Simulation summary

[HSE06] Cs2Cu2ZrTe4 (C222), -1.5% biaxial strain in the (001) plane: length of lattice vector a = 6.240 Å, unit-cell parameter b = 15.28 Å, lattice constant c = 6.393 Å, theoretical density = 5.417 g/cm^3, average nearest-neighbor distance ⟨dNN⟩ = 2.950 Å, minimum first-shell coordination distance d_min of Zr = 2.721 Å
[r2SCAN] Cu2SO3 (P21/c), -0.8% biaxial strain in the (010) plane: length of lattice vector a = 4.207 Å, unit-cell parameter b = 7.336 Å, lattice constant c = 9.403 Å, theoretical density = 5.065 g/cm^3, average nearest-neighbor distance ⟨dNN⟩ = 1.709 Å, minimum first-shell coordination distance d_min of S = 1.520 Å
[PBEsol] tetragonal Mn2CuGa (P4/mmm): length of lattice vector a = 3.711 Å, lattice constant c = 3.597 Å, theoretical density = 8.150 g/cm^3, average nearest-neighbor distance ⟨dNN⟩ = 2.584 Å
[PBEsol] tetragonal U4Ir4TlIn (P4/m), +2.25% (001) biaxial strain: length of lattice vector a = 7.824 Å, lattice constant c = 3.336 Å, theoretical density = 16.59 g/cm^3, average nearest-neighbor distance ⟨dNN⟩ = 2.832 Å, minimum first-shell coordination distance d_min of In = 3.023 Å, maximum first-shell In–neighbour separation r_max = 3.347 Å
[r2SCAN] monoclinic Ga4NP2As (Cm), ε_[001] = -3%, uniaxial: length of lattice vector a = 12.38 Å, unit-cell parameter b = 3.775 Å, lattice constant c = 6.273 Å, theoretical density = 4.960 g/cm^3, average nearest-neighbor distance ⟨dNN⟩ = 2.165 Å, minimum first-shell coordination distance d_min of N = 1.970 Å
[r²SCAN+D3(BJ)] monoclinic C3H5N3O4 (Cc) (remark: doubtful: two programs disagree under rVV10): length of lattice vector a = 3.523 Å; vs lab value: a = 3.622, b = 17.385, c = 9.026 Å (single crystal, 173 K, single-crystal X-ray diffraction, on the paper's own axes)
[r2SCAN] trigonal Ba3Sc2HfO9 (P-3m1), +1% (0001) biaxial strain: length of lattice vector a = 5.969 Å, lattice constant c = 7.192 Å, theoretical density = 6.169 g/cm^3, average nearest-neighbor distance ⟨dNN⟩ = 2.255 Å, minimum first-shell coordination distance d_min of Sc = 2.102 Å, maximum first-shell Sc–neighbour separation r_max = 2.122 Å
[r2SCAN] trigonal Rh2In3 (P-3m1): length of lattice vector a = 4.488 Å, lattice constant c = 5.493 Å, theoretical density = 9.536 g/cm^3, average nearest-neighbor distance ⟨dNN⟩ = 2.723 Å
[r²SCAN+D3(BJ)] monoclinic C14H10N2 (P21/c), at a pressure of 0.5 GPa: length of lattice vector a = 10.47 Å, unit-cell parameter b = 5.473 Å, lattice constant c = 7.949 Å, theoretical density = 1.521 g/cm^3, average nearest-neighbor distance ⟨dNN⟩ = 1.141 Å, minimum first-shell coordination distance d_min of C = 1.079 Å; vs lab value: C14H10N2 (P21/c): a = 10.756, b = 5.601, c = 8.329 Å (single crystal, 296 K, single-crystal X-ray diffraction, on the paper's own axes)
[r2SCAN] rhombohedral In2Al5P6As (R3m): length of lattice vector a = 3.975 Å, lattice constant c = 68.24 Å, theoretical density = 3.337 g/cm^3, average nearest-neighbor distance ⟨dNN⟩ = 2.391 Å
[r2SCAN] rhombohedral ordered Sr0.25Ca0.75HfSb2 (R-3m): length of lattice vector a = 8.456 Å, lattice constant c = 22.13 Å, theoretical density = 6.892 g/cm^3, average nearest-neighbor distance ⟨dNN⟩ = 2.990 Å, minimum first-shell coordination distance d_min of Sr = 3.220 Å, maximum first-shell Sr–neighbour separation r_max = 3.220 Å
[r2SCAN] trigonal InGa4AlN6 (P3): length of lattice vector a = 5.601 Å, lattice constant c = 5.235 Å, theoretical density = 5.893 g/cm^3, average nearest-neighbor distance ⟨dNN⟩ = 1.938 Å, minimum first-shell coordination distance d_min of In = 2.141 Å, maximum first-shell In–neighbour separation r_max = 2.174 Å
[HSE06] trigonal RbLiMoO4 (P31c): length of lattice vector a = 5.580 Å, lattice constant c = 9.583 Å, theoretical density = 3.243 g/cm^3, average nearest-neighbor distance ⟨dNN⟩ = 1.951 Å, minimum first-shell coordination distance d_min of Li = 1.932 Å, maximum first-shell Li–neighbour separation r_max = 1.947 Å
[HSE06] RbCuWO4 (I-4), -1.5% biaxial strain in the (001) plane: length of lattice vector a = 5.826 Å, lattice constant c = 8.006 Å, theoretical density = 4.849 g/cm^3, average nearest-neighbor distance ⟨dNN⟩ = 1.985 Å, minimum first-shell coordination distance d_min of Rb = 2.931 Å, maximum first-shell Rb–neighbour separation r_max = 3.310 Å
[r²SCAN+rVV10] tetragonal Br (I4/mmm): length of lattice vector a = 2.839 Å, lattice constant c = 6.944 Å, theoretical density = 4.741 g/cm^3, average nearest-neighbor distance ⟨dNN⟩ = 2.839 Å; vs lab value: Br2 (solid, Cmce): density 4.05 g/cm³
[HSE06+D3] GeCl3 (R-3), at 1 GPa: length of lattice vector a = 6.197 Å, lattice constant c = 20.92 Å, theoretical density = 2.562 g/cm^3, average nearest-neighbor distance ⟨dNN⟩ = 2.117 Å, minimum first-shell coordination distance d_min of Ge = 2.117 Å, maximum first-shell Ge–neighbour separation r_max = 2.117 Å
[r2SCAN] monoclinic MgCu2SiTe3S (Pc): length of lattice vector a = 6.813 Å, unit-cell parameter b = 7.105 Å, lattice constant c = 10.69 Å, theoretical density = 4.894 g/cm^3, average nearest-neighbor distance ⟨dNN⟩ = 2.381 Å, β (conventional cell) = 128.8 degrees
[r2SCAN] B2 VRu (Pm-3m), at 8 GPa: length of lattice vector a = 2.959 Å, theoretical density = 9.746 g/cm^3, average nearest-neighbor distance ⟨dNN⟩ = 2.562 Å, minimum first-shell coordination distance d_min of V = 2.562 Å, maximum first-shell V–neighbour separation r_max = 2.562 Å, volume change = -2.743 %; vs lab value: VRu (Pm-3m) at ambient pressure: a = 3.003 Å (polycrystal, X-ray diffraction)
[HSE06] Cu2BiInSe4 (I-42m): length of lattice vector a = 6.042 Å, lattice constant c = 11.65 Å, theoretical density = 5.987 g/cm^3, average nearest-neighbor distance ⟨dNN⟩ = 2.533 Å
[PBEsol] orthorhombic ordered In0.4Al0.6P0.2As0.8 (Imm2): length of lattice vector a = 4.096 Å, unit-cell parameter b = 4.106 Å, lattice constant c = 28.95 Å, theoretical density = 4.375 g/cm^3, average nearest-neighbor distance ⟨dNN⟩ = 2.476 Å, minimum first-shell coordination distance d_min of Al = 2.406 Å
[PBEsol] trigonal Co8NiAg (P3m1), +1% (11-20) biaxial strain: length of lattice vector a = 2.524 Å, lattice constant c = 20.47 Å, theoretical density = 9.465 g/cm^3, average nearest-neighbor distance ⟨dNN⟩ = 2.427 Å, minimum first-shell coordination distance d_min of Ni = 2.466 Å, maximum first-shell Ni–neighbour separation r_max = 2.524 Å
[r2SCAN] Zr2Ti3Ge4 (P21/c), at 8 GPa: length of lattice vector a = 6.829 Å, unit-cell parameter b = 6.818 Å, lattice constant c = 6.666 Å, theoretical density = 7.012 g/cm^3, average nearest-neighbor distance ⟨dNN⟩ = 2.557 Å, minimum first-shell coordination distance d_min of Ti = 2.499 Å
[PBEsol] monoclinic GaBiS2 (C2/c): length of lattice vector a = 16.52 Å, unit-cell parameter b = 3.531 Å, lattice constant c = 6.148 Å, theoretical density = 6.411 g/cm^3, average nearest-neighbor distance ⟨dNN⟩ = 2.505 Å, β (conventional cell) = 97.88 degrees
[r2SCAN] rhombohedral ordered Ga0.75Al0.25P0.25Sb0.75 (R3m), -0.5% (0001) biaxial strain: length of lattice vector a = 4.215 Å, lattice constant c = 41.51 Å, theoretical density = 4.933 g/cm^3, average nearest-neighbor distance ⟨dNN⟩ = 2.539 Å, minimum first-shell coordination distance d_min of Al = 2.364 Å, maximum first-shell Al–neighbour separation r_max = 2.621 Å